Relaxed structures from a DFT study of Ba on La's site in La2O3 (P-3m1)

They can include metastable forms and reference structures, such as a clean host or a free molecule. Learned potentials proposed many of the starting structures, and made any amorphous part.

A periodic cell (BaLa23O36, charge -1), relaxed in r2SCAN with forces of up to 0.17 eV/Å left:
60
Lattice="7.8705 0 -6.1266 -3.9353 6.8161 -6.1266 3.9353 6.8161 6.1266" pbc="T T T"
O 1.976 5.639 -8.3
O 5.919 5.681 -8.258
O 3.935 9.093 -8.138
La 1.951 7.912 -7.656
La 5.947 7.963 -7.654
La 3.955 4.521 -7.619
O 5.699 3.44 -6.163
O 0.02 6.761 -6.164
O 3.894 6.746 -6.08
O 5.981 10.233 -6.081
Ba 7.875 2.278 -4.719
La 3.932 9.085 -4.684
La 3.913 2.257 -4.607
La -1.948 5.671 -4.603
La 1.964 5.69 -4.629
La 5.847 5.678 -4.623
La 0.022 9.139 -4.621
La 7.857 9.085 -4.632
La 5.929 12.449 -4.618
O 5.888 7.945 -4
O 1.967 7.968 -3.995
O 3.947 11.349 -4.003
O 5.788 1.045 -3.929
O 0.013 4.529 -3.904
O 3.898 4.524 -3.937
O 7.851 4.699 -3.931
O -1.827 7.896 -3.924
O 7.904 11.34 -3.934
O 1.953 5.717 -2.193
O 5.86 5.692 -2.176
O 0.027 9.124 -2.172
O 3.934 9.086 -2.244
O 7.839 9.062 -2.198
O 2.009 12.491 -2.203
O -0.003 2.272 -2.062
O 3.927 2.261 -2.143
O 9.834 5.702 -2.133
La 1.978 1.095 -1.489
La 3.903 4.539 -1.493
La 0.027 4.575 -1.484
La 7.838 4.584 -1.529
La 1.976 7.974 -1.517
La 5.875 7.952 -1.52
La 9.79 7.971 -1.487
La 3.943 11.337 -1.522
La 0.018 11.397 -1.491
O 5.856 3.472 0.041
O 2.101 3.559 -0.04
O 7.808 6.83 -0.04
O 0.043 6.872 -0.044
O 3.92 6.892 0.005
O 2.039 10.204 -0.004
O 5.844 10.177 -0.002
O 0.095 13.45 -0.04
La 1.967 5.706 1.522
La 5.91 5.679 1.495
La 3.938 9.091 1.535
O 3.935 4.59 2.193
O 5.881 7.948 2.215
O 1.97 7.976 2.221

A periodic cell (BaLa23O36, charge +1), relaxed in r2SCAN with forces of up to 0.30 eV/Å left:
60
Lattice="7.8705 0 -6.1266 -3.9353 6.8161 -6.1266 3.9353 6.8161 6.1266" pbc="T T T"
O 1.89 5.815 -8.421
O 5.87 5.648 -8.217
O 3.861 9.072 -8.216
La 3.855 4.602 -7.661
La 5.886 7.937 -7.599
La 1.972 7.946 -7.355
O -3.606 6.737 -6.233
O 5.642 3.435 -6.106
O 0.041 6.832 -6.114
O 3.828 6.763 -6.082
O 7.835 6.868 -6.147
O 1.863 10.154 -6.098
O 1.989 3.484 -6.033
O 5.803 10.218 -5.977
O 6.899 0.377 -5.671
La 3.829 2.368 -4.757
Ba 8.009 2.384 -4.697
La 5.849 5.667 -4.606
La 7.785 9.082 -4.625
La 5.733 12.24 -4.641
La -1.943 5.661 -4.524
La 1.953 5.678 -4.515
La 0 9.116 -4.52
La 3.877 9.062 -4.548
O 7.834 11.36 -3.987
O 3.896 4.562 -3.883
O 7.872 4.744 -3.923
O 1.941 7.944 -3.867
O 5.837 7.922 -3.938
O 3.772 11.301 -3.907
O -0.003 4.555 -3.836
O -1.833 7.872 -3.818
O 4.15 2.164 -2.391
O 7.741 9.121 -2.188
O 1.954 12.571 -2.161
O -0.013 2.293 -2.069
O 1.956 5.679 -2.064
O 5.888 5.68 -2.103
O 9.833 5.71 -2.092
O 3.93 9.11 -2.111
O -0.011 9.135 -2.045
La 2.082 1.22 -1.577
La 3.952 4.468 -1.484
La 7.836 4.533 -1.546
La 5.83 7.934 -1.494
La 9.722 8.042 -1.546
La 0.025 11.383 -1.508
La 3.881 11.409 -1.47
La -0.013 4.578 -1.442
La 1.953 7.962 -1.427
O 2.212 3.34 -0.075
O 2.048 10.323 0.011
O 3.922 6.856 0.075
O 7.852 6.897 0.149
La 5.852 5.748 1.515
La 3.893 9.134 1.542
La 1.988 5.757 1.554
O 1.919 8.007 2.149
O 3.916 4.588 2.235
O 5.857 8.029 2.168

A periodic cell (BaLa23O36, charge +3), relaxed in r2SCAN with forces of up to 0.43 eV/Å left:
60
Lattice="7.8705 0 -6.1266 -3.9353 6.8161 -6.1266 3.9353 6.8161 6.1266" pbc="T T T"
O 1.885 5.821 -8.408
O 5.876 5.642 -8.226
O 3.848 9.081 -8.215
La 3.852 4.604 -7.662
La 5.857 7.929 -7.608
La 1.965 7.951 -7.344
O -3.519 6.716 -6.289
O 5.678 3.428 -6.107
O 2.004 3.468 -6.055
O 0.033 6.833 -6.117
O 3.858 6.777 -6.097
O 7.813 6.861 -6.125
O 1.858 10.164 -6.082
O 5.79 10.248 -5.989
O 7.023 0.297 -5.718
La 3.845 2.363 -4.751
Ba 7.979 2.399 -4.689
La 5.846 5.703 -4.582
La 7.794 9.089 -4.626
La 5.703 12.259 -4.622
La -1.941 5.643 -4.521
La 1.945 5.676 -4.524
La -0.016 9.101 -4.526
La 3.867 9.062 -4.539
O 7.822 11.371 -3.982
O 0.001 4.54 -3.852
O 3.906 4.569 -3.884
O 7.858 4.75 -3.911
O 1.931 7.935 -3.878
O 5.836 7.949 -3.911
O 3.761 11.299 -3.895
O -1.875 7.871 -3.839
O 4.164 2.184 -2.39
O 7.754 9.122 -2.183
O 1.944 12.565 -2.164
O -0.009 2.28 -2.07
O 1.952 5.671 -2.081
O 5.895 5.703 -2.06
O 9.838 5.712 -2.11
O -0.029 9.118 -2.058
O 3.904 9.112 -2.1
La 2.103 1.226 -1.599
La 3.952 4.488 -1.486
La 7.852 4.533 -1.527
La 5.816 7.97 -1.482
La 9.726 8.039 -1.548
La 0.001 11.366 -1.506
La 3.873 11.417 -1.469
La -0.01 4.564 -1.445
La 1.942 7.948 -1.431
O 2.19 3.369 -0.079
O 1.998 10.301 0.028
O 3.888 6.86 0.083
O 7.951 6.903 0.183
La 5.84 5.741 1.524
La 3.887 9.113 1.532
La 1.991 5.762 1.552
O 5.868 8.027 2.147
O 3.912 4.574 2.228
O 1.912 8.011 2.169

A periodic cell (BaLa23O36, atomic moments summing to 0.9 μB), relaxed in r2SCAN:
60
Lattice="7.8705 0 -6.1266 -3.9353 6.8161 -6.1266 3.9353 6.8161 6.1266" pbc="T T T"
O 1.985 5.801 -8.419
O 5.906 5.715 -8.303
O 3.837 9.014 -8.268
La 5.9 7.963 -7.659
La 3.961 4.582 -7.632
La 1.962 7.932 -7.417
O 5.761 3.735 -6.155
O 1.967 3.485 -6.096
O 0.06 6.784 -6.149
O 3.878 6.81 -6.085
O 7.848 6.855 -6.098
O 1.937 10.183 -6.086
O 5.88 10.195 -6.071
O 5.58 0.954 -5.026
Ba 7.847 2.227 -4.763
La 3.808 2.416 -4.657
La 5.952 12.309 -4.68
La -1.945 5.676 -4.607
La 5.895 5.691 -4.591
La 7.874 9.036 -4.585
La 3.929 9.084 -4.594
La 1.947 5.696 -4.526
La -0.008 9.127 -4.546
O 3.94 11.349 -3.979
O 0.015 4.522 -3.875
O 3.909 4.596 -3.866
O 7.884 4.644 -3.926
O -1.853 7.912 -3.915
O 1.964 7.963 -3.925
O 5.887 7.967 -3.907
O 7.911 11.29 -3.934
O 4.055 2.217 -2.271
O 3.935 9.124 -2.163
O 2.042 12.513 -2.221
O 1.95 5.704 -2.097
O 5.914 5.688 -2.067
O 9.844 5.681 -2.083
O 0.008 9.112 -2.111
O 7.864 9.065 -2.089
O -0.01 2.261 -2.031
La 7.864 4.475 -1.563
La 2.02 1.133 -1.518
La 3.925 4.52 -1.462
La -0.035 4.583 -1.461
La 1.97 7.977 -1.465
La 5.852 7.97 -1.504
La 0.07 11.398 -1.483
La 3.98 11.404 -1.53
La 9.818 7.936 -1.436
O 7.731 6.732 -0.059
O 0.239 13.392 -0.052
O 2.163 3.418 -0.039
O 3.916 6.87 0.03
O 2.035 10.212 0.02
La 1.976 5.693 1.549
La 5.898 5.685 1.516
La 3.891 9.101 1.554
O 3.949 4.589 2.211
O 1.967 7.946 2.211
O 5.878 7.986 2.172

A periodic cell (BaLa23O36, charge +2, atomic moments summing to 0.9 μB), relaxed in r2SCAN with forces of up to 0.68 eV/Å left:
60
Lattice="7.8705 0 -6.1266 -3.9353 6.8161 -6.1266 3.9353 6.8161 6.1266" pbc="T T T"
O 1.874 5.825 -8.416
O 5.871 5.628 -8.218
O 3.846 9.065 -8.226
La 3.841 4.603 -7.67
La 5.86 7.921 -7.602
La 1.968 7.954 -7.339
O -3.467 6.741 -6.263
O 5.681 3.412 -6.119
O 1.984 3.487 -6.06
O 0.016 6.83 -6.122
O 3.849 6.771 -6.093
O 7.819 6.845 -6.132
O 1.859 10.17 -6.092
O 5.768 10.233 -5.994
O 7.032 0.253 -5.764
La 3.83 2.382 -4.765
Ba 7.963 2.368 -4.686
La 5.858 5.688 -4.594
La 7.775 9.088 -4.64
La 5.684 12.244 -4.618
La -1.92 5.626 -4.509
La 1.952 5.666 -4.51
La -0.028 9.107 -4.518
La 3.861 9.051 -4.541
O 7.82 11.375 -4.007
O 3.91 4.574 -3.889
O 7.871 4.72 -3.933
O 1.917 7.934 -3.877
O 5.833 7.938 -3.933
O 3.748 11.284 -3.889
O 0.01 4.527 -3.835
O -1.874 7.862 -3.824
O 4.185 2.175 -2.414
O 7.739 9.13 -2.197
O 1.945 12.573 -2.175
O -0.011 2.261 -2.067
O 1.956 5.666 -2.065
O 5.908 5.697 -2.085
O 9.84 5.721 -2.113
O 3.906 9.099 -2.097
O -0.033 9.127 -2.032
La 2.123 1.234 -1.614
La 9.708 8.051 -1.573
La 3.964 4.486 -1.49
La 7.851 4.525 -1.545
La 5.821 7.954 -1.499
La 0.01 11.377 -1.509
La 3.857 11.404 -1.464
La -0.004 4.555 -1.437
La 1.935 7.942 -1.437
O 2.192 3.348 -0.074
O 2.019 10.308 0.027
O 3.909 6.841 0.067
O 7.942 6.896 0.177
La 1.989 5.746 1.546
La 5.828 5.728 1.519
La 3.897 9.115 1.537
O 1.905 8.012 2.145
O 5.873 8.024 2.133
O 3.905 4.569 2.238

A periodic cell (BaLa23O36, atomic moments summing to 0.9 μB), relaxed in r2SCAN with forces of up to 0.18 eV/Å left:
60
Lattice="7.8705 0 -6.1266 -3.9353 6.8161 -6.1266 3.9353 6.8161 6.1266" pbc="T T T"
O 1.983 5.636 -8.299
O 5.921 5.667 -8.266
O 3.951 9.075 -8.119
La 5.963 7.945 -7.657
La 3.955 4.515 -7.614
La 1.954 7.909 -7.646
O 5.711 3.453 -6.151
O 0.049 6.761 -6.152
O 3.904 6.729 -6.074
O 5.98 10.234 -6.081
Ba 7.885 2.271 -4.692
La 3.943 9.091 -4.659
La 3.92 2.248 -4.591
La -1.932 5.664 -4.593
La 1.964 5.69 -4.623
La 5.87 5.679 -4.614
La 0.043 9.107 -4.603
La 7.877 9.072 -4.624
La 5.918 12.457 -4.607
O 5.895 7.947 -3.985
O 1.991 7.96 -3.97
O 3.942 11.344 -3.982
O 5.799 1.052 -3.922
O 0.019 4.52 -3.901
O 3.911 4.526 -3.923
O 7.86 4.685 -3.917
O -1.82 7.885 -3.926
O 7.905 11.336 -3.932
O 1.966 5.705 -2.187
O 5.873 5.682 -2.159
O 0.038 9.115 -2.158
O 3.948 9.081 -2.215
O 7.855 9.056 -2.188
O 2.007 12.483 -2.178
O 3.929 2.257 -2.139
O 9.845 5.691 -2.136
O 0.011 2.27 -2.046
La 1.993 1.09 -1.492
La 3.92 4.533 -1.494
La 0.025 4.581 -1.484
La 7.854 4.567 -1.515
La 5.889 7.944 -1.512
La 1.986 7.97 -1.501
La 9.805 7.953 -1.48
La 3.956 11.335 -1.513
La 0.015 11.38 -1.487
O 2.121 3.55 -0.037
O 5.855 3.451 0.049
O 7.83 6.819 -0.029
O 0.043 6.853 -0.029
O 3.924 6.864 0.018
O 2.033 10.197 0.019
O 5.87 10.181 0.011
O 0.057 13.448 -0.029
La 1.971 5.707 1.539
La 5.917 5.672 1.503
La 3.938 9.081 1.545
O 3.941 4.572 2.205
O 5.885 7.938 2.221
O 1.981 7.97 2.23

A periodic cell (BaLa23O36, charge +1), relaxed in r2SCAN with forces of up to 0.27 eV/Å left:
60
Lattice="7.8705 0 -6.1266 -3.9353 6.8161 -6.1266 3.9353 6.8161 6.1266" pbc="T T T"
O 5.89 5.693 -8.251
O 3.9 9.234 -8.302
O 1.997 5.67 -8.211
La 1.957 7.967 -7.655
La 5.784 8.006 -7.705
La 3.935 4.455 -7.612
O 7.761 13.477 -6.155
O 5.623 3.414 -6.123
O 7.884 6.72 -6.07
O 0.035 6.836 -6.078
O 2.001 10.276 -6.075
O 5.862 10.269 -6.086
O 3.917 6.872 -6.043
O 7.872 5.403 -5.33
Ba 7.823 2.382 -4.782
La 5.603 5.745 -4.686
La 3.918 2.257 -4.607
La -1.985 5.681 -4.605
La 1.892 5.728 -4.605
La 0 9.072 -4.589
La 3.94 9.103 -4.578
La 7.894 9.084 -4.592
La 5.948 12.495 -4.532
O -0.024 4.531 -3.968
O 5.901 7.959 -3.969
O 5.824 1.08 -3.912
O 3.804 4.538 -3.933
O -1.942 7.912 -3.944
O 1.985 7.968 -3.893
O 7.901 11.304 -3.918
O 3.969 11.357 -3.887
O 6.003 5.585 -2.318
O 9.736 5.571 -2.288
O 3.937 2.265 -2.152
O 7.882 9.012 -2.21
O -0.003 2.256 -2.06
O 1.933 5.702 -2.123
O 3.967 9.052 -2.143
O 2.002 12.489 -2.054
O -0.024 8.993 -2.015
La 2.009 1.12 -1.455
La -0.021 4.532 -1.544
La 3.958 4.512 -1.509
La 5.942 7.887 -1.522
La 9.825 7.858 -1.523
La 2.023 7.982 -1.5
La -0.019 11.334 -1.413
La 3.97 11.332 -1.441
La 7.857 4.555 -1.232
O 2.278 3.469 0.05
O 7.833 6.77 -0.015
O 5.881 10.12 -0.008
O 1.983 10.179 0.027
O 4.018 6.74 0.068
La 2.275 5.692 1.47
La 3.98 9.087 1.524
La 5.958 5.67 1.63
O 2.022 7.937 2.168
O 4.047 4.493 2.321
O 5.889 7.929 2.262

A periodic cell (BaLa47O72, charge +1), relaxed in r2SCAN:
120
Lattice="-11.8058 -6.8161 0 0 -13.6322 0 -7.8705 0 12.2532" pbc="T T T"
O -3.93 -13.593 0.122
O -5.855 -10.266 0.052
O -1.992 -3.433 0.067
O -0.984 -13.254 0.457
Ba -11.669 -18.033 1.41
La -4.038 -11.3 1.367
La -9.792 -14.723 1.525
La -5.901 -14.74 1.505
La -11.793 -11.399 1.517
La -7.873 -11.361 1.505
La -1.987 -7.953 1.51
La -5.91 -7.95 1.504
La -3.955 -4.613 1.509
La -7.83 -4.522 1.521
La -2.069 -1.437 1.468
La -9.786 -7.979 1.554
O -7.844 -15.882 2.185
O -11.788 -15.682 2.212
O -9.824 -12.479 2.191
O -5.917 -12.467 2.166
O -11.796 -9.118 2.152
O -7.849 -9.101 2.175
O -3.97 -9.083 2.165
O -9.679 -5.749 2.213
O -5.904 -5.701 2.182
O -1.964 -5.694 2.177
O -4.031 -2.358 2.201
O -3.713 -11.477 3.744
O -13.798 -7.821 3.823
O -11.871 -18.202 4.016
O -13.802 -14.779 3.973
O -9.796 -14.75 4.002
O -5.882 -14.729 3.959
O -11.808 -11.358 3.974
O -7.842 -11.362 3.971
O -9.831 -7.985 3.976
O -5.894 -7.967 3.96
O -3.925 -4.559 3.981
O -7.842 -4.514 3.997
La -11.795 -15.88 4.599
La -7.836 -15.882 4.625
La -13.776 -12.514 4.611
La -9.818 -12.474 4.634
La -5.831 -12.469 4.579
La -11.828 -9.067 4.59
La -7.851 -9.097 4.626
La -3.921 -9.144 4.576
La -9.825 -5.681 4.584
La -5.893 -5.7 4.621
La -3.943 -2.267 4.621
La -13.733 -19.318 4.888
O -5.774 -10.286 6.036
O -15.719 -20.418 6.115
O -13.834 -17.052 6.133
O -11.818 -13.648 6.115
O -9.826 -10.225 6.12
O -13.772 -10.132 6.093
O -11.809 -6.875 6.104
O -7.859 -6.817 6.11
O -3.947 -6.833 6.128
O -5.852 -3.359 6.117
O -7.822 -13.608 6.161
O -9.839 -3.405 6.152
La -15.712 -18.135 7.647
La -9.836 -14.778 7.604
La -13.78 -14.749 7.598
La -7.857 -11.387 7.618
La -15.762 -11.329 7.604
La -11.815 -11.349 7.578
La -9.812 -7.974 7.589
La -5.861 -7.92 7.603
La -7.873 -4.552 7.582
La -11.75 -4.53 7.641
La -5.9 -1.105 7.613
La -13.759 -7.983 7.668
O -13.796 -12.474 8.233
O -9.843 -12.49 8.226
O -7.82 -9.108 8.246
O -13.727 -5.687 8.245
O -15.73 -15.877 8.303
O -11.811 -15.902 8.276
O -5.875 -12.463 8.306
O -15.751 -9.064 8.299
O -11.777 -9.093 8.279
O -9.823 -5.703 8.267
O -5.9 -5.66 8.259
O -7.858 -2.276 8.262
O -17.698 -14.74 10.042
O -11.858 -11.361 10.026
O -9.795 -7.966 10.046
O -7.881 -4.547 10.035
O -15.673 -18.157 10.05
O -9.837 -14.78 10.082
O -13.741 -14.732 10.067
O -15.745 -11.332 10.056
O -7.865 -11.347 10.118
O -13.766 -7.965 10.088
O -17.717 -7.927 10.074
O -11.766 -4.539 10.062
La -17.62 -19.258 10.695
La -15.726 -15.883 10.745
La -11.83 -15.918 10.699
La -17.712 -12.481 10.721
La -13.822 -12.48 10.684
La -9.903 -12.46 10.652
La -15.766 -9.059 10.734
La -11.772 -9.079 10.711
La -7.821 -9.053 10.683
La -13.741 -5.685 10.727
La -9.811 -5.713 10.722
La -7.849 -2.312 10.661
O -19.403 -6.928 12.101
O -17.539 -16.959 12.179
O -15.736 -13.6 12.239
O -17.693 -10.238 12.219
O -10.041 -10.194 12.243
O -15.703 -6.822 12.201
O -11.795 -6.802 12.234
O -7.855 -6.763 12.19
O -13.744 -3.419 12.215

A periodic cell (BaLa47O72, charge +1), relaxed in r2SCAN:
120
Lattice="-11.8058 -6.8161 0 0 -13.6322 0 -7.8705 0 12.2532" pbc="T T T"
O -9.568 -16.989 0.012
O -11.809 -13.716 0.031
O -7.864 -13.635 0.034
O -3.961 -6.81 0.044
O -11.813 -15.032 0.758
Ba -11.807 -18.074 1.378
La -9.544 -14.716 1.446
La -2.276 -7.899 1.446
La -5.82 -14.751 1.524
La -3.951 -11.352 1.518
La -11.807 -11.328 1.544
La -7.861 -11.328 1.517
La -9.865 -7.935 1.538
La -5.997 -7.934 1.539
La -7.861 -4.54 1.52
La -3.956 -4.511 1.52
La -1.935 -1.115 1.528
O -9.826 -12.488 2.147
O -1.987 -5.672 2.148
O -7.747 -15.904 2.222
O -5.915 -12.496 2.178
O -2.044 -12.532 2.189
O -11.805 -9.117 2.203
O -7.91 -9.087 2.203
O -4.066 -9.087 2.231
O -9.769 -5.719 2.196
O -5.894 -5.683 2.194
O -3.897 -2.262 2.194
O -13.678 -14.873 3.825
O -9.937 -14.877 3.821
O -11.808 -11.387 3.945
O -11.808 -18.014 3.983
O -5.866 -14.759 3.989
O -7.887 -11.377 3.969
O -3.944 -11.348 3.994
O -13.746 -7.947 3.997
O -9.863 -7.949 4.007
O -5.949 -7.944 4.01
O -3.926 -4.551 3.976
O -7.871 -4.54 3.996
La -13.757 -19.284 4.58
La -7.854 -15.909 4.632
La -13.773 -12.541 4.585
La -9.846 -12.548 4.587
La -5.903 -12.496 4.617
La -11.806 -9.108 4.647
La -7.903 -9.104 4.646
La -3.951 -9.085 4.64
La -9.865 -5.652 4.586
La -5.907 -5.673 4.625
La -3.91 -2.269 4.637
La -11.803 -15.882 4.899
O -15.676 -13.677 6.081
O -7.944 -13.683 6.101
O -11.796 -13.638 6.097
O -13.761 -10.266 6.115
O -9.847 -10.285 6.117
O -5.919 -10.238 6.129
O -11.799 -6.765 6.137
O -5.912 -3.404 6.132
O -13.79 -17.006 6.155
O -9.816 -16.996 6.161
O -15.743 -6.81 6.152
O -7.891 -6.802 6.184
La -15.767 -18.207 7.609
La -15.701 -11.357 7.591
La -11.793 -11.374 7.613
La -7.896 -11.382 7.627
La -5.922 -7.969 7.615
La -13.778 -7.932 7.608
La -9.85 -7.927 7.609
La -11.83 -4.564 7.641
La -7.863 -4.567 7.635
La -5.889 -1.171 7.638
La -13.816 -14.771 7.674
La -9.794 -14.791 7.692
O -11.803 -9.091 8.249
O -7.891 -9.112 8.249
O -15.774 -15.924 8.286
O -11.811 -15.902 8.263
O -13.765 -12.505 8.287
O -9.828 -12.515 8.328
O -5.947 -12.523 8.289
O -15.725 -9.102 8.273
O -13.786 -5.679 8.289
O -9.853 -5.658 8.307
O -5.867 -5.683 8.264
O -7.848 -2.316 8.342
O -15.756 -18.219 10.04
O -15.715 -11.365 10.049
O -11.813 -11.387 10.043
O -17.734 -14.761 10.079
O -13.781 -14.772 10.085
O -9.837 -14.792 10.099
O -17.69 -7.969 10.076
O -13.777 -7.944 10.058
O -9.841 -7.929 10.081
O -7.861 -4.642 10.148
O -11.834 -4.546 10.069
O -7.876 -11.371 10.157
La -17.695 -19.357 10.736
La -15.744 -15.96 10.717
La -11.817 -15.903 10.744
La -17.627 -12.471 10.678
La -13.753 -12.503 10.735
La -15.724 -9.092 10.731
La -11.823 -9.131 10.697
La -7.888 -9.103 10.664
La -13.807 -5.691 10.735
La -9.91 -5.641 10.704
La -9.867 -12.53 10.756
La -7.853 -2.298 10.778
O -11.816 -13.645 12.229
O -17.702 -10.249 12.234
O -13.818 -10.227 12.231
O -10.115 -10.171 12.249
O -15.725 -6.829 12.244
O -13.733 -3.413 12.239
O -9.842 -3.438 12.234
O -7.87 -0.133 12.23

A periodic cell (BaLa23O36, charge +2, atomic moments summing to 0.9 μB), relaxed in r2SCAN with forces of up to 0.19 eV/Å left:
60
Lattice="7.8705 0 -6.1266 -3.9353 6.8161 -6.1266 3.9353 6.8161 6.1266" pbc="T T T"
O 3.902 9.241 -8.292
O 1.986 5.682 -8.216
O 5.886 5.683 -8.248
La 5.787 7.997 -7.713
La 3.923 4.465 -7.628
La 1.978 7.971 -7.639
O 7.743 13.485 -6.156
O 5.629 3.405 -6.114
O 7.877 6.694 -6.06
O 0.046 6.86 -6.086
O 3.913 6.871 -6.053
O 1.993 10.266 -6.077
O 5.875 10.264 -6.085
O 7.876 5.371 -5.343
Ba 7.838 2.398 -4.758
La 5.615 5.757 -4.678
La 3.897 2.271 -4.609
La -1.99 5.682 -4.596
La 1.903 5.727 -4.598
La 0.01 9.062 -4.571
La 3.938 9.105 -4.568
La 7.892 9.086 -4.585
La 5.94 12.488 -4.527
O -0.024 4.536 -3.993
O 5.9 7.96 -3.969
O 5.82 1.102 -3.904
O 3.821 4.541 -3.93
O -1.942 7.909 -3.949
O 1.99 7.965 -3.891
O 7.892 11.311 -3.922
O 3.963 11.359 -3.886
O 6.011 5.589 -2.314
O 9.73 5.56 -2.288
O 3.941 2.262 -2.159
O 7.886 9.017 -2.201
O -0.007 2.254 -2.067
O 1.942 5.698 -2.122
O 3.97 9.057 -2.129
O -0.023 8.991 -2.019
O 1.994 12.489 -2.035
La -0.011 4.533 -1.578
La 1.992 1.117 -1.462
La 3.965 4.532 -1.517
La 5.943 7.894 -1.525
La 9.825 7.851 -1.534
La 2.024 7.977 -1.506
La -0.023 11.32 -1.428
La 3.962 11.332 -1.446
La 7.857 4.558 -1.233
O 2.277 3.45 0.03
O 7.845 6.781 -0.003
O 5.894 10.133 -0.003
O 1.965 10.165 0.03
O 4.021 6.738 0.066
La 2.275 5.69 1.48
La 3.972 9.086 1.527
La 5.952 5.672 1.639
O 2.018 7.924 2.166
O 4.045 4.491 2.317
O 5.89 7.934 2.258

A periodic cell (BaLa47O72, charge +2, atomic moments summing to 0.9 μB), relaxed in r2SCAN with forces of up to 0.13 eV/Å left:
120
Lattice="-11.8058 -6.8161 0 0 -13.6322 0 -7.8705 0 12.2532" pbc="T T T"
O -5.836 -10.268 0.059
O -1.997 -3.402 0.07
O -3.853 -13.586 0.161
O -0.876 -13.343 0.392
Ba -11.686 -18.042 1.405
La -4.028 -11.307 1.379
La -9.789 -14.721 1.522
La -5.897 -14.739 1.513
La -11.778 -11.381 1.513
La -7.862 -11.362 1.506
La -5.897 -7.946 1.502
La -1.97 -7.937 1.51
La -3.951 -4.607 1.505
La -7.821 -4.517 1.509
La -2.088 -1.419 1.493
La -9.768 -7.996 1.56
O -11.797 -9.098 2.148
O -7.838 -15.878 2.184
O -11.778 -15.706 2.212
O -9.816 -12.475 2.187
O -5.906 -12.47 2.166
O -7.827 -9.104 2.18
O -3.948 -9.078 2.159
O -9.69 -5.74 2.205
O -5.899 -5.696 2.177
O -1.951 -5.681 2.169
O -4.035 -2.36 2.219
O -3.702 -11.472 3.753
O -13.8 -7.812 3.834
O -11.875 -18.214 4.008
O -13.788 -14.775 3.963
O -9.796 -14.753 3.999
O -5.883 -14.729 3.964
O -7.833 -11.363 3.976
O -11.797 -11.344 3.967
O -9.816 -7.98 3.972
O -5.879 -7.965 3.958
O -3.918 -4.56 3.981
O -7.85 -4.517 3.979
La -11.793 -15.887 4.602
La -7.832 -15.882 4.625
La -13.761 -12.508 4.608
La -9.813 -12.47 4.627
La -5.817 -12.469 4.583
La -11.819 -9.056 4.591
La -7.835 -9.098 4.628
La -3.909 -9.141 4.574
La -9.825 -5.68 4.586
La -5.889 -5.697 4.615
La -3.942 -2.265 4.634
La -13.732 -19.319 4.9
O -5.766 -10.273 6.042
O -15.718 -20.412 6.113
O -13.813 -17.043 6.131
O -15.739 -13.653 6.127
O -11.815 -13.639 6.121
O -9.823 -10.217 6.123
O -13.755 -10.131 6.089
O -11.787 -6.868 6.101
O -7.853 -6.813 6.106
O -9.838 -3.416 6.14
O -5.854 -3.368 6.108
O -7.819 -13.608 6.165
La -15.701 -18.126 7.647
La -9.819 -14.767 7.605
La -13.758 -14.747 7.604
La -7.848 -11.382 7.618
La -15.756 -11.332 7.606
La -11.811 -11.341 7.58
La -9.802 -7.975 7.593
La -5.853 -7.92 7.609
La -7.858 -4.55 7.59
La -11.737 -4.529 7.649
La -5.89 -1.103 7.605
La -13.749 -7.979 7.666
O -13.792 -12.471 8.239
O -9.837 -12.48 8.231
O -7.811 -9.107 8.248
O -13.715 -5.683 8.236
O -15.713 -15.864 8.305
O -11.787 -15.901 8.282
O -5.861 -12.455 8.296
O -15.734 -9.069 8.286
O -11.769 -9.087 8.288
O -9.807 -5.701 8.273
O -5.893 -5.659 8.265
O -7.849 -2.276 8.258
O -15.653 -18.146 10.045
O -17.688 -14.739 10.046
O -11.857 -11.358 10.028
O -17.694 -7.932 10.044
O -7.872 -4.536 10.045
O -9.816 -14.767 10.071
O -13.715 -14.726 10.085
O -7.853 -11.356 10.118
O -15.74 -11.33 10.059
O -13.754 -7.962 10.09
O -9.786 -7.969 10.054
O -11.752 -4.538 10.066
La -9.901 -12.449 10.649
La -17.595 -19.257 10.674
La -15.709 -15.876 10.742
La -11.799 -15.919 10.703
La -17.704 -12.48 10.725
La -13.82 -12.469 10.685
La -15.753 -9.058 10.727
La -11.763 -9.079 10.713
La -7.809 -9.06 10.678
La -13.727 -5.678 10.725
La -9.798 -5.714 10.726
La -7.834 -2.303 10.656
O -19.282 -6.927 12.079
O -17.541 -16.954 12.184
O -15.727 -13.601 12.237
O -17.689 -10.219 12.224
O -10.023 -10.23 12.24
O -15.699 -6.813 12.197
O -11.782 -6.805 12.233
O -7.848 -6.766 12.192
O -13.736 -3.409 12.22
